monoclinic TiW4(100) in C2/m, 19.2 Å thin film by EAM (force field) → surface energy 3.16 J/m^2
rhombohedral AgAl(10-10) in R-3m, 5.1 Å thin film by PET-MAD-S 1.6 (machine-learned potential) → surface energy 0.92 J/m^2
Li4CdP2 in R-3m, (11-20) surface, 4.4 Å film by r²SCAN → calculated energy gap 1.60 eV
rhombohedral HgZnSSe in R3m, neutral Hg-on-S antisite (HgS), 28 atoms per supercell, pure elements as reference by MS2 (remark: doubtful: it includes the strain energy of another functional's geometry) → defect formation energy 2.25 eV
α-quartz GeO2 in P3121, neutral Ge vacancy, 27-atom cell, Ge-rich by PBE (remark: doubtful: it includes the strain energy of another functional's geometry) → defect formation energy 10.99 eV
AgHF2 in R-3m, (11-20) surface, 7.4 Å film by PBEsol → ionization potential 6.02 eV
monoclinic Al5InP6 in Cm by PBEsol (remark: without LO-TO splitting) → ω_max(Γ) 440 cm-1
CaMg2Bi2, slab model of the (11-20) surface, around 10 angstroms thick, outermost bismuth swapped out for arsenic by PBE → calculated energy gap 0.65 eV
B33 HfNi(001) in Cmcm, 12.0 Å thin film by PBEsol → surface energy 2.25 J/m^2
hexagonal In2SeS in P63mc, 2D slab, 1-layer by r²SCAN → harmonic mean of the directional hole effective masses 3.902 m_0
orthorhombic Cd3SSeTe(010) in Imm2, 11.1 Å thin film by PW91 → ionization potential 5.44 eV
tetragonal indium in I4/mmm by PBEsol → mean atomic volume 25.6 Å3/atom [observed: volume 25.49 Å³/atom (diffraction)]